Calculations on SnZnSSe in P3m1 with TASK yield a directional harmonic mean hole mass ⟨1/mh*⟩⁻¹ of 0.523 m_e. Calculations on the (010) surface of MgLa2RhO6 in P21/c (11.2 Å film) with SOGGA yield a WF of 4.83 eV. With r2SCAN, we obtain for Rb2OsF6 in Fm-3m a near-EF spin polarization of -100 % and a highest spin moment of any atom of 1.183 Bohr magnetons. With PBEsol, we obtain for TiCuSb (001) in I4/mmm (d_slab = 13.4 Å) a surface energy of 0.93 J/m². With r2SCAN+D3(BJ)+SOC, we obtain for BaCa2Br6 (11-20) in P-31m (d_slab = 7.4 Å) (remark: doubtful: it includes the strain energy of another functional's geometry) a surface energy of 0.29 J/m². With r2SCAN+rVV10, we obtain for Ta substituting for Hf (site 2 of 3) in Hf3TiIn in Cmcm (16.7% Ta) a density of states N(E) averaged over approximately EF ± 0.4 eV of 0.885 states/eV per atom. Calculations on BaSnS3 (001) in Pnma (d_slab = 21.8 Å) with r2SCAN yield an ionization potential (IP) of 4.96 eV. With HSE06, we obtain for Zr6CuAs2 (10-10) in P-62m (d_slab = 19.2 Å) (remark: doubtful: it includes the strain energy of another functional's geometry) a surface energy of 1.73 J/m². Calculations on C substituting for N (next to 4 In and 2 Sc) in YSc3In2N6 in P2/m (1 in 12) with vdW-DF2 (remark: doubtful: the moment doesn't fit the electron count, so bands are partly filled on this k-mesh) yield a net spin magnetisation per cell of 0.761 Bohr magnetons and a highest spin moment of any atom of 0.192 Bohr magnetons. Calculations on UCuAs2 in P4/nmm with HSE06 (remark: doubtful: it includes the strain energy of another functional's geometry) yield an E_form of -0.85 eV atom⁻¹. Calculations on Sr8Ca (100) in I4/mmm (d_slab = 12.4 Å) with HSE06 (remark: doubtful) yield a density of states N(E) averaged over approximately EF ± 0.2 eV of 1.209 states/eV per atom. With rev-vdW-DF2, we obtain for La2PdGe2 in C2/m (remark: doubtful: it includes the strain energy of another functional's geometry) an E_form of -0.88 eV atom⁻¹. Calculations on NbW3Co4Ge4 in Pm with PBEsol yield a density of states N(E) averaged over approximately EF ± 0.4 eV of 0.709 states/eV per atom. Calculations on double perovskite La2CoPtO6 (010) (d_slab = 5.8 Å) with PBEsol+SOC yield a surface energy of 0.92 J/m². With PET-MAD-S 1.6 (machine-learned potential), we obtain for ScWN3 in P21/m an E_form of -1.17 eV atom⁻¹. With PBEsol, we obtain for a Cl atom occupying an O lattice site (site 1 of 3) in SrNb2O6 in C2/m (substitution level 1/18) a computed largest energy gap near the Fermi level of 3.314 eV and a computed energy gap between occupied and unoccupied states of 0.127 eV. In the lab, undoped SrNb2O6 (P21/c) shows a band gap of 4.18 eV (powder, UV-vis diffuse reflectance absorption edge). With WC, we obtain for ZrNiB4 in Cmmm a density of states N(E) averaged over approximately EF ± 0.4 eV of 0.310 states/eV per atom. Calculations on Zr2MoGe2 in P4/mbm with PBEsol+DMFT yield a largest lasting magnetic moment of any d shell in the paramagnetic regime of 0.108 Bohr magnetons, a max. d-shell μ_inst of 1.745 Bohr magnetons and a quasiparticle mass renormalization of 1.068. With PET-OMAD-S (machine-learned potential), we obtain for NbPd6Au2 in Immm a bulk modulus K of 189 GPa. Calculations on a La atom occupying a Sc lattice site (8-fold site) in Sc4IrPt2Zn in R-3m (substitution level 1/16) with optPBE-vdW yield a substitutional energy of 1.07 eV. Calculations on Cu2HfS3 (100) in P21/m (d_slab = 6.0 Å) with SOGGA (remark: doubtful: it includes the strain energy of another functional's geometry) yield a surface energy of 0.30 J/m². Calculations on C14 Laves phase TiCr2 with HSE06 yield a density of states N(E) averaged over approximately EF ± 0.4 eV of 0.444 states/eV per atom. With r2SCAN, we obtain for SrLa2Ir6Si6 in Fmmm a theoretical density of 10.56 g/cm3, an average distance from each atom to its closest neighbor of 2.571 angstrom, a lattice parameter a of 5.847 angstrom, a unit-cell parameter b of 10.35 angstrom, a lattice constant c of 17.54 angstrom and an avg. distance from Sr to its 16 NNs of 3.266 angstrom. Calculations on chalcopyrite CdSiAs2 with PBEsol yield an effective mass of electrons of 0.05 m_e. With HSEsol, we obtain for CoAu2Zn5 in I4/mmm a computed bandgap energy of 0.00 eV. Calculations on Br substituting for S (3-fold site) in NaH2S2O4 in C2 (1 in 8) with DSH yield a computed energy gap between occupied and unoccupied states of 4.619 eV, a net spin magnetisation per cell of 1 Bohr magnetons and a highest spin moment of any atom of 0.358 Bohr magnetons. Calculations on a 2D sheet of PtTa2S6 in C2/m (1-layer slab) with r2SCAN+D3(BJ) yield a WF of 5.65 eV. Calculations on InSiCN in P3m1 with PBEsol yield a shear modulus (VRH average) of 99.02 GPa, a VRH Young's modulus of 249.3 GPa, a c11 of 311.1 GPa, a c12 of 96.53 GPa, a c13 of 80.47 GPa and a c33 of 422.3 GPa. With r2SCAN, we obtain for the (001) surface of SrZn in Pnma (9.3 Å film) an average distance from each atom to its closest neighbor of 2.862 angstrom, a slab thickness d between the centres of the outermost atoms of 8.001 angstrom and a minimum nearest-neighbour distance of 2.503 angstrom. Calculations on SrSn5Te6 in C2/m with PBEsol yield a computed largest energy gap near the Fermi level of 0.302 eV and a computed energy gap between occupied and unoccupied states of 0.302 eV. Calculations on a neutral La antisite on the Zr site in LaZr2CrN4 in P21/m (32-atom supercell) with PBEsol (remark: doubtful: differences from other cells or methods may come from unequal k-meshes, smearings or other settings) yield a highest spin moment of any atom of 0.161 Bohr magnetons. With MEAM (force field), we obtain for Co5Cu2 (11-20) in R-3m (d_slab = 6.2 Å) a surface energy of 1.91 J/m².